DFT results

When Zn2Mo3O8 (P63mc) is measured, the ionisation energy is 6.3 eV (polycrystalline film, unintentionally n-type). At the r²SCAN+U level, the (10-10) face of Zn2Mo3O8 (P63mc, no. 186) shows an IP of 4.69 eV.
According to r2SCAN meta-GGA, the (10-2) face of ScTa3N6 (P21/m, no. 11) has an IP of 5.33 eV.
According to r²SCAN+rVV10, the (11-20) face of Mg4CdTe5 (P3m1, no. 156) has an IP of 5.88 eV.
According to r²SCAN+rVV10, the (110) surface of chalcopyrite CuBSe2 (I-42d) has an IP of 5.30 eV.
At the r²SCAN+rVV10 level, the (100) face of LaAsP4 (P21/m, no. 11) shows an IP of 4.32 eV.
According to r²SCAN+rVV10, the (0001) face of strontium orthoborate (R-3c, no. 167) has an IP of 4.78 eV.
According to r2SCAN meta-GGA, the (110) face of strontium peroxide (Immm, no. 71) has an IP of 4.15 eV.
At the r2SCAN meta-GGA level, the (100) face of HgInGaS4 (I-4, no. 82) shows an IP of 6.59 eV.
At the r2SCAN meta-GGA level, the (001) face of inverse spinel nickel aluminum oxide (Imma, no. 74) shows an IP of 8.17 eV.
According to r²SCAN+rVV10, the (011) surface of CaAl2Se2S2 (Cccm) has an IP of 6.76 eV.
At the r2SCAN meta-GGA level, the (10-14) face of α-lithium aluminum oxide (R-3m, no. 166) shows an IP of 6.19 eV.
According to r2SCAN meta-GGA, the (010) face of potassium gadolinium molybdate (Pbcn, no. 60) has an IP of 6.04 eV.
At the r²SCAN+rVV10 level, the (10-11) face of TiNb3O6 (R-3, no. 148) shows an IP of 4.64 eV.
At the r²SCAN+rVV10 level, the (100) surface of K3NaSe2 (P21/m) shows an IP of 2.74 eV.
At the r²SCAN+rVV10 level, the (010) face of beta-gallium oxyhydroxide (Pmn21, no. 31) shows an IP of 5.52 eV.
At the r2SCAN meta-GGA level, the (001) face of Ruddlesden–Popper Sr3Ti2O7 shows an IP of 4.03 eV.
According to r2SCAN meta-GGA, the (100) face of SiCCl3F3 (P21/c, no. 14) has an IP of 8.01 eV.
At the r²SCAN+D4 level, the (20-1) face of monoclinic germanium arsenide shows an IP of 5.15 eV.
According to r2SCAN meta-GGA, the (010) surface of SrYF5 (C2/c) has an IP of 7.54 eV.
According to r2SCAN meta-GGA, the (001) face of Tl2Cu2SnS4 (Ibam, no. 72) has an IP of 3.84 eV.
In experiments on BaCuSeF (P4/nmm), the ionisation energy is 5.17 eV (film, XPS/UPS). At the r²SCAN+rVV10 level, the (102) face of BaCuSeF (P4/nmm, no. 129) shows an IP of 3.21 eV.
At the r2SCAN meta-GGA level, the (010) face of MnGa2F6 (C2/c, no. 15) shows an IP of 6.12 eV.
According to r2SCAN meta-GGA, the (010) face of CsErZnTe3 (Cmcm, no. 63) (remark: 4f levels left out) has an IP of 2.60 eV.
At the r2SCAN meta-GGA level, the (110) face of GaTiTaO6 (P42nm, no. 102) shows an IP of 7.94 eV.